Relaxed structures from a DFT study of Mn on Mo's site in MoSe2 (P63/mmc)

They can include metastable forms and reference structures, such as a clean host or a free molecule. Learned potentials proposed many of the starting structures, and made any amorphous part.

A periodic cell (MnMo17Se36, charge +1), relaxed in r2SCAN+rVV10:
54
Lattice="9.916 0 0 4.958 8.5875 0 0 0 13.0926" pbc="T T T"
Se 4.975 0.963 1.616
Se 3.321 3.826 1.605
Se 6.623 3.829 1.606
Se 4.973 6.685 1.605
Se 8.281 6.691 1.601
Se 11.584 6.691 1.614
Se 1.597 0.991 1.675
Se 8.353 1.006 1.682
Se 9.92 3.756 1.673
Mo 3.314 1.921 3.271
Mo 6.622 1.924 3.275
Mn 9.921 1.913 3.27
Mo 4.965 4.774 3.273
Mo 8.258 4.783 3.272
Mo 11.585 4.771 3.271
Mo 6.618 7.62 3.272
Mo 9.925 7.638 3.273
Mo 13.241 7.632 3.275
Se 1.594 0.993 4.865
Se 4.973 0.962 4.931
Se 8.347 1.001 4.875
Se 9.922 3.75 4.865
Se 3.32 3.825 4.938
Se 6.624 3.829 4.941
Se 4.974 6.684 4.942
Se 8.281 6.69 4.944
Se 11.582 6.687 4.932
Se 3.316 1.914 8.162
Se 6.623 1.914 8.162
Se 9.928 1.915 8.164
Se 4.969 4.778 8.165
Se 8.276 4.777 8.161
Se 11.58 4.778 8.161
Se 6.623 7.641 8.162
Se 9.928 7.64 8.164
Se 13.233 7.641 8.162
Mo 1.67 0.966 9.819
Mo 4.976 0.966 9.819
Mo 8.281 0.966 9.819
Mo 3.321 3.828 9.819
Mo 6.63 3.828 9.818
Mo 9.933 3.829 9.818
Mo 4.975 6.693 9.819
Mo 8.28 6.69 9.819
Mo 11.587 6.691 9.819
Se 3.317 1.915 11.476
Se 6.623 1.915 11.476
Se 9.928 1.915 11.473
Se 4.97 4.777 11.472
Se 8.276 4.777 11.475
Se 11.58 4.777 11.476
Se 6.623 7.641 11.476
Se 9.928 7.64 11.474
Se 13.232 7.641 11.476

A periodic cell (MnMo17Se36, charge -1, atomic moments summing to 2.1 μB), relaxed in r2SCAN+rVV10:
54
Lattice="9.916 0 0 4.958 8.5875 0 0 0 13.0926" pbc="T T T"
Se 4.979 0.947 1.582
Se 3.275 3.802 1.624
Se 6.595 3.827 1.61
Se 4.959 6.657 1.605
Se 8.275 6.69 1.597
Se 11.569 6.703 1.587
Se 1.62 0.959 1.667
Se 8.371 1.018 1.711
Se 9.902 3.797 1.66
Mo 3.344 1.87 3.269
Mo 6.561 1.938 3.271
Mn 10.011 1.976 3.269
Mo 4.938 4.757 3.269
Mo 8.208 4.808 3.27
Mo 11.55 4.822 3.269
Mo 6.609 7.564 3.269
Mo 9.925 7.643 3.269
Mo 13.23 7.574 3.268
Se 8.373 1.017 4.828
Se 1.619 0.959 4.871
Se 3.274 3.802 4.914
Se 6.595 3.828 4.931
Se 9.902 3.798 4.879
Se 4.958 6.657 4.933
Se 8.275 6.69 4.942
Se 4.977 0.946 4.958
Se 11.571 6.705 4.951
Se 3.302 1.906 8.156
Se 6.611 1.907 8.156
Se 9.914 1.908 8.157
Se 4.954 4.768 8.158
Se 8.261 4.769 8.157
Se 11.565 4.769 8.156
Se 6.608 7.632 8.157
Se 9.915 7.634 8.159
Se 13.22 7.635 8.156
Mo 1.653 0.956 9.816
Mo 4.961 0.958 9.817
Mo 8.267 0.957 9.816
Mo 3.305 3.817 9.816
Mo 6.612 3.817 9.817
Mo 9.917 3.818 9.817
Mo 4.958 6.681 9.816
Mo 8.264 6.681 9.816
Mo 11.572 6.682 9.816
Se 3.302 1.905 11.477
Se 6.612 1.906 11.477
Se 9.915 1.907 11.476
Se 4.954 4.768 11.475
Se 8.261 4.769 11.475
Se 11.566 4.769 11.476
Se 6.608 7.633 11.476
Se 9.915 7.632 11.474
Se 13.22 7.634 11.477

A periodic cell (MnMo17Se36, charge -1, atomic moments summing to 3.9 μB), relaxed in r2SCAN+rVV10:
54
Lattice="9.916 0 0 4.958 8.5875 0 0 0 13.0926" pbc="T T T"
Se 4.951 0.944 1.578
Se 3.308 3.821 1.612
Se 6.621 3.823 1.619
Se 4.966 6.686 1.62
Se 8.29 6.698 1.564
Se 11.551 6.681 1.581
Se 1.627 0.959 1.675
Se 8.299 0.977 1.7
Se 9.906 3.797 1.674
Mo 3.36 1.918 3.269
Mo 6.53 1.909 3.271
Mn 9.958 1.935 3.269
Mo 4.962 4.772 3.27
Mo 11.601 4.815 3.27
Mo 8.227 4.865 3.27
Mo 6.669 7.554 3.269
Mo 9.907 7.63 3.27
Mo 13.182 7.564 3.268
Se 8.301 0.976 4.838
Se 1.627 0.959 4.863
Se 3.308 3.821 4.928
Se 6.622 3.822 4.92
Se 9.906 3.797 4.865
Se 4.965 6.685 4.92
Se 4.949 0.942 4.962
Se 8.29 6.698 4.976
Se 11.554 6.683 4.957
Se 3.302 1.907 8.156
Se 6.611 1.907 8.156
Se 9.914 1.908 8.156
Se 4.957 4.77 8.157
Se 8.263 4.769 8.157
Se 11.566 4.769 8.156
Se 6.609 7.633 8.157
Se 9.917 7.635 8.159
Se 13.22 7.635 8.155
Mo 1.654 0.957 9.816
Mo 4.96 0.96 9.817
Mo 8.267 0.957 9.816
Mo 3.306 3.818 9.816
Mo 6.613 3.819 9.817
Mo 9.918 3.818 9.817
Mo 4.96 6.682 9.816
Mo 8.265 6.682 9.816
Mo 11.573 6.681 9.816
Se 3.302 1.907 11.476
Se 6.612 1.907 11.477
Se 9.915 1.907 11.476
Se 4.957 4.77 11.476
Se 8.262 4.769 11.476
Se 11.567 4.769 11.476
Se 6.609 7.634 11.475
Se 9.918 7.633 11.473
Se 13.221 7.634 11.476

A periodic cell (MnMo17Se36, charge -3), relaxed in r2SCAN+rVV10 with forces of up to 0.14 eV/Å left:
54
Lattice="9.916 0 0 4.958 8.5875 0 0 0 13.0926" pbc="T T T"
Se 4.998 0.955 1.546
Se 3.295 3.791 1.632
Se 6.632 3.813 1.62
Se 9.921 3.849 1.606
Se 4.979 6.642 1.591
Se 8.292 6.699 1.603
Se 11.567 6.706 1.595
Se 8.403 0.998 1.745
Se 1.542 1.018 1.753
Mo 3.411 1.856 3.272
Mo 6.568 1.892 3.275
Mn 9.887 2.171 3.272
Mo 4.963 4.761 3.269
Mo 8.297 4.798 3.271
Mo 11.537 4.806 3.271
Mo 6.61 7.54 3.273
Mo 13.246 7.527 3.271
Mo 9.929 7.686 3.273
Se 1.537 1.015 4.792
Se 8.401 0.994 4.804
Se 3.294 3.794 4.908
Se 6.632 3.817 4.918
Se 9.918 3.846 4.933
Se 8.289 6.697 4.944
Se 11.569 6.706 4.946
Se 4.986 0.951 5.004
Se 4.974 6.637 4.951
Se 3.323 1.907 8.143
Se 8.274 4.773 8.149
Se 13.239 7.646 8.145
Se 6.625 1.901 8.156
Se 9.935 1.915 8.158
Se 4.975 4.772 8.151
Se 11.584 4.769 8.17
Se 6.618 7.629 8.156
Se 9.93 7.646 8.15
Mo 1.68 0.961 9.818
Mo 4.957 0.964 9.821
Mo 8.293 0.959 9.821
Mo 3.341 3.808 9.821
Mo 6.625 3.822 9.819
Mo 9.916 3.827 9.823
Mo 4.959 6.685 9.818
Mo 8.282 6.685 9.819
Mo 11.588 6.704 9.817
Se 3.317 1.907 11.496
Se 6.624 1.903 11.485
Se 9.938 1.912 11.49
Se 4.976 4.774 11.491
Se 8.266 4.774 11.486
Se 11.582 4.771 11.471
Se 6.615 7.628 11.48
Se 9.931 7.64 11.49
Se 13.233 7.639 11.486

A periodic cell (MnMo17Se36, charge -3, atomic moments summing to 2.1 μB), relaxed in r2SCAN+rVV10 with forces of up to 0.17 eV/Å left:
54
Lattice="9.916 0 0 4.958 8.5875 0 0 0 13.0926" pbc="T T T"
Se 4.966 0.944 1.573
Se 3.301 3.817 1.621
Se 6.612 3.828 1.616
Se 4.966 6.675 1.615
Se 8.283 6.691 1.596
Se 11.559 6.693 1.575
Se 1.617 0.975 1.676
Se 8.305 0.981 1.687
Se 9.916 3.776 1.679
Mo 3.369 1.899 3.27
Mo 6.54 1.923 3.272
Mn 9.924 1.912 3.267
Mo 4.959 4.771 3.27
Mo 8.235 4.82 3.272
Mo 11.589 4.833 3.271
Mo 6.637 7.584 3.268
Mo 9.923 7.637 3.27
Mo 13.197 7.567 3.268
Se 1.617 0.976 4.861
Se 8.305 0.979 4.854
Se 3.301 3.818 4.92
Se 6.613 3.829 4.925
Se 9.915 3.782 4.866
Se 4.966 6.676 4.924
Se 8.282 6.694 4.944
Se 4.964 0.942 4.969
Se 11.563 6.695 4.963
Se 11.555 4.75 8.13
Se 3.305 1.913 8.161
Se 6.615 1.918 8.155
Se 9.924 1.91 8.151
Se 4.955 4.766 8.157
Se 8.266 4.771 8.155
Se 6.608 7.63 8.161
Se 9.924 7.64 8.169
Se 13.208 7.64 8.175
Mo 1.658 0.968 9.815
Mo 4.977 0.985 9.816
Mo 8.28 0.997 9.816
Mo 3.284 3.832 9.816
Mo 6.621 3.825 9.816
Mo 9.922 3.815 9.817
Mo 11.562 6.612 9.816
Mo 4.956 6.669 9.816
Mo 8.267 6.671 9.815
Se 3.305 1.912 11.47
Se 6.616 1.918 11.477
Se 9.925 1.908 11.48
Se 4.956 4.766 11.475
Se 8.265 4.771 11.476
Se 11.557 4.751 11.502
Se 6.609 7.632 11.47
Se 9.924 7.638 11.461
Se 13.209 7.639 11.455

A periodic cell (MnMo17Se36, charge -2, atomic moments summing to 3 μB), relaxed in r2SCAN+rVV10 with forces of up to 0.19 eV/Å left:
54
Lattice="9.916 0 0 4.958 8.5875 0 0 0 13.0926" pbc="T T T"
Se 4.966 0.946 1.575
Se 3.3 3.817 1.619
Se 6.614 3.826 1.614
Se 4.966 6.674 1.614
Se 8.283 6.692 1.594
Se 11.559 6.69 1.58
Se 1.608 0.978 1.682
Se 8.319 0.988 1.695
Se 9.915 3.777 1.677
Mo 3.36 1.898 3.268
Mo 6.544 1.917 3.272
Mn 9.929 1.928 3.271
Mo 4.957 4.768 3.269
Mo 8.24 4.821 3.27
Mo 11.583 4.822 3.272
Mo 6.635 7.583 3.268
Mo 9.917 7.637 3.269
Mo 13.201 7.57 3.266
Se 8.32 0.987 4.843
Se 1.609 0.979 4.856
Se 3.3 3.816 4.921
Se 6.616 3.827 4.923
Se 9.913 3.777 4.865
Se 4.964 6.673 4.926
Se 8.281 6.696 4.945
Se 4.96 0.943 4.965
Se 11.564 6.696 4.957
Se 3.3 1.908 8.151
Se 6.612 1.905 8.153
Se 9.914 1.91 8.154
Se 4.957 4.771 8.153
Se 8.262 4.77 8.154
Se 11.568 4.767 8.153
Se 6.609 7.63 8.154
Se 9.918 7.636 8.156
Se 13.219 7.634 8.153
Mo 1.657 0.954 9.815
Mo 4.959 0.965 9.816
Mo 8.267 0.956 9.816
Mo 3.308 3.818 9.816
Mo 6.615 3.817 9.816
Mo 9.918 3.825 9.818
Mo 4.96 6.686 9.817
Mo 8.266 6.682 9.816
Mo 11.576 6.677 9.816
Se 3.3 1.908 11.48
Se 6.612 1.906 11.48
Se 9.916 1.906 11.477
Se 4.958 4.77 11.48
Se 8.259 4.77 11.479
Se 11.569 4.767 11.481
Se 6.611 7.633 11.479
Se 9.918 7.635 11.476
Se 13.219 7.635 11.48

A periodic cell (MnMo17Se36, atomic moments summing to 1.2 μB), relaxed in r2SCAN+rVV10 with forces of up to 0.15 eV/Å left:
54
Lattice="9.916 0 0 4.958 8.5875 0 0 0 13.0926" pbc="T T T"
Se 4.972 0.954 1.597
Se 3.306 3.817 1.619
Se 6.625 3.826 1.613
Se 4.971 6.672 1.605
Se 8.288 6.7 1.586
Se 11.572 6.699 1.59
Se 1.61 0.976 1.682
Se 8.356 1 1.7
Se 9.922 3.795 1.669
Mo 3.345 1.908 3.273
Mo 6.584 1.927 3.273
Mn 9.956 1.959 3.272
Mo 4.964 4.767 3.273
Mo 8.241 4.823 3.272
Mo 11.59 4.816 3.272
Mo 6.623 7.569 3.273
Mo 9.927 7.641 3.273
Mo 13.232 7.578 3.272
Se 8.357 0.998 4.845
Se 1.61 0.976 4.865
Se 4.972 0.953 4.949
Se 3.306 3.817 4.927
Se 6.626 3.826 4.933
Se 9.923 3.795 4.874
Se 4.971 6.671 4.94
Se 8.288 6.699 4.959
Se 11.573 6.699 4.955
Se 3.316 1.914 8.16
Se 6.624 1.914 8.16
Se 9.928 1.915 8.162
Se 4.969 4.776 8.163
Se 8.276 4.777 8.161
Se 11.579 4.777 8.16
Se 6.622 7.641 8.161
Se 9.929 7.642 8.163
Se 13.234 7.641 8.16
Mo 1.667 0.965 9.819
Mo 4.974 0.966 9.819
Mo 8.28 0.965 9.819
Mo 3.319 3.825 9.819
Mo 6.627 3.826 9.819
Mo 9.931 3.826 9.819
Mo 4.973 6.69 9.819
Mo 8.279 6.689 9.819
Mo 11.585 6.689 9.819
Se 3.316 1.914 11.478
Se 6.624 1.914 11.478
Se 9.928 1.915 11.476
Se 4.969 4.776 11.475
Se 8.276 4.776 11.476
Se 11.58 4.776 11.477
Se 6.622 7.64 11.477
Se 9.93 7.64 11.475
Se 13.234 7.641 11.477

A periodic cell (MnMo17Se36, atomic moments summing to 3 μB), relaxed in r2SCAN+rVV10 with forces of up to 0.14 eV/Å left:
54
Lattice="9.916 0 0 4.958 8.5875 0 0 0 13.0926" pbc="T T T"
Se 4.984 0.952 1.591
Se 3.288 3.807 1.622
Se 6.61 3.83 1.61
Se 4.97 6.668 1.609
Se 8.295 6.698 1.575
Se 11.577 6.701 1.595
Se 1.635 0.949 1.675
Se 8.371 1.015 1.718
Se 9.902 3.816 1.665
Mo 3.347 1.882 3.272
Mo 6.571 1.939 3.274
Mn 10.034 1.993 3.272
Mo 4.954 4.765 3.273
Mo 8.205 4.845 3.273
Mo 11.566 4.816 3.273
Mo 6.649 7.543 3.272
Mo 9.93 7.643 3.273
Mo 13.233 7.579 3.272
Se 8.372 1.014 4.827
Se 1.633 0.95 4.869
Se 3.288 3.807 4.923
Se 6.61 3.83 4.936
Se 9.902 3.817 4.881
Se 4.97 6.668 4.935
Se 11.578 6.702 4.949
Se 4.982 0.95 4.955
Se 8.295 6.698 4.97
Se 3.314 1.912 8.16
Se 6.624 1.913 8.16
Se 9.927 1.914 8.161
Se 4.967 4.775 8.163
Se 8.274 4.776 8.161
Se 11.578 4.776 8.16
Se 6.621 7.639 8.161
Se 9.928 7.641 8.163
Se 13.232 7.641 8.16
Mo 1.666 0.964 9.819
Mo 4.973 0.965 9.819
Mo 8.279 0.965 9.819
Mo 3.317 3.824 9.819
Mo 6.625 3.825 9.819
Mo 9.93 3.825 9.819
Mo 4.971 6.689 9.818
Mo 8.277 6.689 9.819
Mo 11.585 6.689 9.819
Se 3.314 1.913 11.478
Se 6.623 1.913 11.478
Se 9.927 1.914 11.477
Se 4.966 4.776 11.475
Se 8.274 4.776 11.476
Se 11.577 4.776 11.477
Se 6.62 7.64 11.477
Se 9.929 7.64 11.475
Se 13.232 7.641 11.478

A periodic cell (MnMo37Se76, charge -1, atomic moments summing to 2.1 μB), relaxed in r2SCAN+rVV10 with forces of up to 0.18 eV/Å left:
114
Lattice="-11.5687 -8.5875 0 -13.2214 5.725 0 -6.6107 0 -13.0926" pbc="T T T"
Se -24.79 -4.782 -11.477
Se -21.501 -4.765 -11.487
Se -14.891 -4.786 -11.467
Se -26.432 -1.926 -11.491
Se -23.138 -1.908 -11.477
Se -19.83 -1.902 -11.49
Se -16.527 -1.902 -11.49
Se -13.22 -1.917 -11.474
Se -9.914 -1.905 -11.492
Se -24.795 0.95 -11.478
Se -18.174 0.949 -11.476
Se -14.866 0.948 -11.48
Se -11.556 0.947 -11.494
Se -21.494 0.95 -11.478
Se -19.83 3.791 -11.488
Se -16.513 3.804 -11.495
Se -16.551 -7.641 -11.428
Se -18.192 -4.798 -11.43
Se -8.156 1.007 -11.384
Mo -14.842 -6.714 -9.82
Mn -18.075 -6.623 -9.819
Mo -26.44 -3.825 -9.82
Mo -23.142 -3.817 -9.821
Mo -19.892 -3.785 -9.821
Mo -16.537 -3.78 -9.82
Mo -13.223 -3.822 -9.82
Mo -24.793 -0.961 -9.82
Mo -21.478 -0.951 -9.82
Mo -18.173 -0.956 -9.82
Mo -14.876 -0.951 -9.82
Mo -11.561 -0.954 -9.82
Mo -8.253 -1.016 -9.82
Mo -23.146 1.916 -9.82
Mo -19.834 1.896 -9.82
Mo -16.519 1.91 -9.82
Mo -13.206 1.891 -9.82
Mo -9.952 1.935 -9.82
Mo -18.174 4.686 -9.82
Se -8.156 1.007 -8.256
Se -16.551 -7.641 -8.213
Se -21.501 -4.765 -8.154
Se -18.192 -4.797 -8.21
Se -14.891 -4.786 -8.174
Se -11.574 -4.775 -8.162
Se -23.138 -1.908 -8.164
Se -19.83 -1.901 -8.15
Se -16.527 -1.902 -8.151
Se -13.22 -1.916 -8.167
Se -18.174 0.95 -8.165
Se -14.866 0.948 -8.161
Se -21.494 0.95 -8.162
Se -19.829 3.791 -8.153
Se -13.222 3.806 -8.164
Se -26.432 -1.926 -8.149
Se -9.914 -1.905 -8.148
Se -11.556 0.947 -8.147
Se -16.514 3.805 -8.145
Se -18.177 -6.679 -4.933
Se -14.875 -6.679 -4.936
Se -11.568 -6.678 -4.935
Se -23.138 -3.816 -4.934
Se -19.831 -3.817 -4.935
Se -16.527 -3.817 -4.935
Se -13.222 -3.817 -4.934
Se -9.915 -3.816 -4.934
Se -21.484 -0.953 -4.933
Se -18.179 -0.953 -4.933
Se -14.873 -0.954 -4.933
Se -11.568 -0.954 -4.935
Se -8.262 -0.951 -4.937
Se -4.956 -0.952 -4.935
Se -19.832 1.908 -4.933
Se -16.526 1.909 -4.933
Se -13.221 1.91 -4.934
Se -9.912 1.909 -4.937
Se -14.873 4.771 -4.934
Mo -13.221 -7.632 -3.275
Mo -21.485 -4.771 -3.274
Mo -18.179 -4.771 -3.272
Mo -14.874 -4.771 -3.273
Mo -11.569 -4.771 -3.274
Mo -8.264 -4.772 -3.272
Mo -23.138 -1.908 -3.274
Mo -19.833 -1.909 -3.273
Mo -16.527 -1.909 -3.273
Mo -13.221 -1.909 -3.273
Mo -9.915 -1.908 -3.275
Mo -6.61 -1.908 -3.275
Mo -18.179 0.955 -3.272
Mo -14.874 0.954 -3.273
Mo -11.567 0.955 -3.276
Mo -8.262 0.955 -3.273
Mo -4.957 0.955 -3.271
Mo -16.526 3.818 -3.272
Mo -13.222 3.818 -3.272
Se -14.871 -6.679 -1.61
Se -11.568 -6.678 -1.613
Se -23.137 -3.815 -1.611
Se -19.832 -3.816 -1.612
Se -16.527 -3.816 -1.612
Se -13.22 -3.816 -1.611
Se -9.917 -3.816 -1.611
Se -6.611 -3.816 -1.612
Se -21.485 -0.955 -1.61
Se -18.179 -0.953 -1.612
Se -14.873 -0.954 -1.613
Se -11.567 -0.953 -1.614
Se -8.262 -0.953 -1.614
Se -4.957 -0.954 -1.611
Se -16.526 1.91 -1.612
Se -13.22 1.908 -1.613
Se -9.915 1.909 -1.614
Se -6.609 1.909 -1.611
Se -14.873 4.775 -1.61

A periodic cell (MnMo37Se76, charge +1), relaxed in r2SCAN+rVV10:
114
Lattice="-11.5687 -8.5875 0 -13.2214 5.725 0 -6.6107 0 -13.0926" pbc="T T T"
Se -24.799 -4.768 -11.48
Se -21.492 -4.769 -11.488
Se -14.87 -4.769 -11.488
Se -26.455 -1.905 -11.483
Se -23.146 -1.908 -11.481
Se -19.83 -1.919 -11.484
Se -16.529 -1.92 -11.484
Se -13.216 -1.904 -11.48
Se -9.908 -1.9 -11.484
Se -21.483 0.945 -11.481
Se -18.18 0.946 -11.48
Se -24.785 0.96 -11.48
Se -14.875 0.953 -11.477
Se -11.56 0.957 -11.483
Se -19.834 3.81 -11.488
Se -16.536 3.822 -11.484
Se -16.597 -7.597 -11.418
Se -18.182 -4.849 -11.419
Se -8.192 0.996 -11.415
Mn -18.183 -6.682 -9.819
Mo -14.881 -6.67 -9.82
Mo -26.456 -3.811 -9.819
Mo -23.142 -3.817 -9.819
Mo -19.84 -3.825 -9.819
Mo -16.521 -3.827 -9.82
Mo -13.219 -3.814 -9.82
Mo -21.485 -0.966 -9.819
Mo -18.179 -0.967 -9.819
Mo -14.874 -0.961 -9.819
Mo -8.253 -0.954 -9.818
Mo -24.799 -0.948 -9.819
Mo -11.558 -0.947 -9.819
Mo -23.126 1.914 -9.819
Mo -19.833 1.906 -9.819
Mo -16.533 1.912 -9.819
Mo -13.217 1.913 -9.819
Mo -9.912 1.918 -9.818
Mo -18.192 4.767 -9.819
Se -16.597 -7.596 -8.221
Se -18.181 -4.85 -8.222
Se -21.491 -4.767 -8.15
Se -14.87 -4.769 -8.152
Se -11.564 -4.765 -8.159
Se -26.455 -1.905 -8.156
Se -23.146 -1.907 -8.158
Se -19.829 -1.919 -8.155
Se -16.529 -1.92 -8.156
Se -13.216 -1.904 -8.159
Se -9.908 -1.901 -8.154
Se -21.483 0.945 -8.158
Se -18.18 0.946 -8.159
Se -14.875 0.953 -8.162
Se -11.561 0.957 -8.155
Se -8.195 0.994 -8.22
Se -16.535 3.822 -8.155
Se -13.23 3.82 -8.159
Se -19.833 3.81 -8.15
Se -18.178 -6.679 -4.928
Se -14.875 -6.68 -4.933
Se -11.568 -6.679 -4.936
Se -23.137 -3.817 -4.933
Se -19.829 -3.817 -4.933
Se -16.528 -3.817 -4.933
Se -13.222 -3.816 -4.933
Se -9.915 -3.816 -4.933
Se -21.483 -0.953 -4.933
Se -18.178 -0.954 -4.932
Se -14.874 -0.954 -4.932
Se -11.568 -0.953 -4.932
Se -8.263 -0.951 -4.933
Se -4.957 -0.952 -4.933
Se -19.832 1.909 -4.932
Se -16.526 1.909 -4.933
Se -13.22 1.909 -4.932
Se -9.914 1.908 -4.933
Se -14.873 4.771 -4.933
Mo -13.221 -7.633 -3.276
Mo -21.484 -4.771 -3.274
Mo -18.179 -4.771 -3.27
Mo -14.874 -4.772 -3.273
Mo -11.568 -4.771 -3.276
Mo -8.264 -4.771 -3.273
Mo -23.137 -1.908 -3.276
Mo -19.832 -1.908 -3.273
Mo -16.527 -1.909 -3.273
Mo -13.221 -1.909 -3.273
Mo -9.915 -1.908 -3.273
Mo -6.61 -1.907 -3.274
Mo -18.179 0.954 -3.273
Mo -14.874 0.954 -3.273
Mo -11.568 0.955 -3.272
Mo -8.263 0.955 -3.27
Mo -4.957 0.955 -3.27
Mo -16.526 3.817 -3.273
Mo -13.221 3.818 -3.273
Se -14.871 -6.679 -1.612
Se -11.568 -6.678 -1.618
Se -23.136 -3.814 -1.614
Se -19.832 -3.816 -1.613
Se -16.525 -3.816 -1.613
Se -13.219 -3.817 -1.614
Se -9.917 -3.817 -1.613
Se -6.61 -3.816 -1.615
Se -21.485 -0.955 -1.613
Se -18.179 -0.954 -1.614
Se -14.873 -0.954 -1.614
Se -11.568 -0.954 -1.614
Se -8.263 -0.954 -1.613
Se -4.957 -0.954 -1.613
Se -16.526 1.909 -1.614
Se -13.221 1.909 -1.614
Se -9.916 1.91 -1.613
Se -6.609 1.909 -1.61
Se -14.874 4.774 -1.613

A periodic cell (MnMo37Se76, charge -1, atomic moments summing to 2.2 μB), relaxed in r2SCAN+rVV10:
114
Lattice="-11.5687 -8.5875 0 -13.2214 5.725 0 -6.6107 0 -13.0926" pbc="T T T"
Se -24.789 -4.786 -11.475
Se -21.5 -4.762 -11.486
Se -14.891 -4.787 -11.47
Se -26.433 -1.929 -11.489
Se -23.139 -1.907 -11.477
Se -19.834 -1.895 -11.492
Se -16.531 -1.9 -11.491
Se -13.217 -1.916 -11.474
Se -9.911 -1.903 -11.491
Se -14.864 0.942 -11.48
Se -11.552 0.944 -11.492
Se -24.795 0.951 -11.479
Se -21.493 0.954 -11.478
Se -18.174 0.951 -11.476
Se -19.829 3.791 -11.487
Se -16.514 3.799 -11.493
Se -16.549 -7.642 -11.428
Se -18.194 -4.792 -11.429
Se -8.157 1.01 -11.383
Mo -14.839 -6.714 -9.82
Mn -18.07 -6.619 -9.819
Mo -26.442 -3.83 -9.82
Mo -23.145 -3.817 -9.82
Mo -19.894 -3.774 -9.82
Mo -16.533 -3.779 -9.82
Mo -13.227 -3.828 -9.82
Mo -24.795 -0.959 -9.82
Mo -18.178 -0.957 -9.82
Mo -14.875 -0.965 -9.82
Mo -11.556 -0.955 -9.82
Mo -8.251 -1.012 -9.82
Mo -21.483 -0.95 -9.82
Mo -23.147 1.915 -9.82
Mo -19.834 1.897 -9.82
Mo -16.51 1.902 -9.82
Mo -13.21 1.885 -9.82
Mo -9.956 1.941 -9.82
Mo -18.17 4.688 -9.82
Se -8.158 1.01 -8.257
Se -16.549 -7.642 -8.212
Se -21.501 -4.762 -8.154
Se -18.194 -4.791 -8.211
Se -14.891 -4.787 -8.17
Se -11.573 -4.774 -8.162
Se -26.433 -1.929 -8.151
Se -23.139 -1.907 -8.163
Se -13.217 -1.916 -8.166
Se -14.864 0.942 -8.161
Se -21.493 0.954 -8.162
Se -18.174 0.951 -8.164
Se -19.829 3.791 -8.153
Se -13.22 3.801 -8.165
Se -19.834 -1.895 -8.148
Se -16.531 -1.9 -8.149
Se -9.911 -1.904 -8.149
Se -11.553 0.945 -8.148
Se -16.514 3.799 -8.147
Se -18.177 -6.679 -4.932
Se -14.875 -6.68 -4.934
Se -11.568 -6.678 -4.935
Se -23.138 -3.816 -4.933
Se -19.831 -3.817 -4.934
Se -16.528 -3.817 -4.935
Se -13.222 -3.817 -4.934
Se -9.915 -3.816 -4.933
Se -21.485 -0.953 -4.933
Se -18.179 -0.953 -4.933
Se -14.873 -0.954 -4.933
Se -11.568 -0.954 -4.934
Se -8.262 -0.951 -4.936
Se -4.957 -0.952 -4.933
Se -19.832 1.907 -4.933
Se -16.527 1.909 -4.932
Se -13.221 1.91 -4.933
Se -9.912 1.908 -4.936
Se -14.873 4.771 -4.932
Mo -13.22 -7.632 -3.274
Mo -21.484 -4.77 -3.274
Mo -18.179 -4.771 -3.273
Mo -14.874 -4.771 -3.274
Mo -11.568 -4.77 -3.275
Mo -8.264 -4.771 -3.272
Mo -23.137 -1.907 -3.274
Mo -19.832 -1.908 -3.273
Mo -16.526 -1.908 -3.274
Mo -13.221 -1.908 -3.273
Mo -9.915 -1.907 -3.275
Mo -6.61 -1.908 -3.274
Mo -18.179 0.955 -3.272
Mo -14.873 0.954 -3.273
Mo -11.567 0.955 -3.275
Mo -8.261 0.955 -3.273
Mo -4.957 0.955 -3.271
Mo -16.526 3.818 -3.272
Mo -13.221 3.818 -3.271
Se -14.871 -6.679 -1.612
Se -11.568 -6.678 -1.615
Se -23.137 -3.815 -1.613
Se -19.832 -3.817 -1.614
Se -16.527 -3.816 -1.613
Se -13.22 -3.817 -1.613
Se -9.917 -3.816 -1.612
Se -6.611 -3.816 -1.613
Se -21.486 -0.955 -1.611
Se -18.179 -0.954 -1.613
Se -14.874 -0.954 -1.614
Se -11.567 -0.953 -1.615
Se -8.262 -0.954 -1.614
Se -4.958 -0.954 -1.613
Se -16.526 1.909 -1.613
Se -13.22 1.907 -1.613
Se -9.916 1.909 -1.615
Se -6.61 1.909 -1.612
Se -14.873 4.775 -1.611
